MgCd₂ZnS₄ (magnesium cadmium zinc sulfide) (P-42m) / PBEsol / electron band mass 0.17 m_0
CaAs (P-62m), +0.5% uniaxial strain along [0001] / r2SCAN / strain-induced change in total energy 0.189 meV/atom / uniaxial stress (tension positive) 0.482 GPa
Ti2Ru (P-3m1) / r2SCAN / total magnetic moment per atom 0.42 μ_B/atom
L12 Co₃Ta / PBEsol / atomic volume 11.5 Å3/atom; vs lab value: volume 12.36 Å³/atom (diffraction)
Cs-Mg-Cd-Sn compound Cs₄MgCdSn₂ (C2/m), 33% unlike-species pairs, C2/m ordering / PET-OMAD-S (machine-learned potential) / enthalpy of formation -0.20 eV/atom
MgHfNbAg (P4mm) / PBEsol (remark: without LO-TO splitting) / highest-frequency Γ mode without LO–TO splitting 245 1/cm
Ti-Mo-Pt compound Ti₂MoPt (P4/mmm) / PBEsol / Poisson's ratio (Voigt–Reuss–Hill average) 0.370 / longitudinal sound velocity vl (polycrystalline) 5.135 km/s / aggregate shear-wave velocity VS 2.330 km/s / θD from the mean sound velocity 315.5 K
AuAg4NiSn2 (Amm2) / PBEsol / calculated bandgap energy 0.00 eV
MgTaPt2 (Fm-3m) / MACE-MPA-0 (machine-learned potential) / enthalpy of formation -0.62 eV/atom
LiRhSe₂ (lithium rhodium selenide) (P-3m1), at a pressure of 8 GPa / HSE06 / calculated bandgap energy 1.02 eV
PtCo3Ni (R3m) / PET-OMat-S (machine-learned potential) / atomic volume 12.1 Å3/atom
SbB₃P₃As (Cm), at the lattice parameters of AlB₃P₃As / LDA / calculated bandgap energy 0.00 eV
Ru-Zn compound RuZn₇ (Fm-3m), uniaxial strain ∥ [001]: -1% / PBEsol / DOS near EF (about ±0.2 eV) 0.477 states/eV per atom / uniaxial stress (tension positive) -1.066 GPa
alpha-CO (P213) / BEEF-vdW / B0 5 GPa; vs lab value: CO (P63/mmc): bulk modulus 1.338 GPa (single crystal, 67.6 K, adiabatic)
Ge4Sn4S2Te5Se (P2/m) / PBEsol / atomic volume 25.8 Å3/atom
C₂₀H₁₇ClN₂O₄ (P1), at a pressure of 8 GPa / HSE06+D3 / calculated minimum direct band gap 3.930 eV / orientationally averaged effective hole mass (harmonic average) 2.033 m_0
InTe (indium telluride), nanosheet, at the lattice parameters of InSe / r2SCAN+D3(BJ) / electron affinity 3.62 eV
Hg₅S₃SeTe (R3m), at the lattice parameters of Pb₅S₃SeTe / r2SCAN / nearest-neighbor distance averaged over all atoms 2.563 angstrom / mean Hg-site bond distance (CN = 6) 3.182 angstrom
InScPo₂ (P-3m1) / SG4 / C13 30.17 GPa / C33 64.95 GPa / C44 24.81 GPa / Poisson's ratio (Voigt–Reuss–Hill average) 0.298 / longitudinal sound velocity vl (polycrystalline) 2.769 km/s / aggregate shear-wave velocity VS 1.486 km/s
Li2SnF6 (P-31m) / HSE12s / calculated minimum direct band gap 8.430 eV
Ti₅In₄Ge (titanium indium germanide) (P4/mmm) / MACE-MPA-0 (machine-learned potential) / atomic volume 18.4 Å3/atom
AuAgS₄ (gold silver sulfide) (P2/c) / r2SCAN / enthalpy of formation -0.09 eV/atom
FeMnCs₂C₆N₆ (Fm-3m) / HSE06 / calculated bandgap energy 4.85 eV
Fe7Pd9 (I4/mmm), +1% biaxial strain in the (110) plane / PBEsol (remark: not the ground state) / out-of-plane strain normal to (110) -0.913 %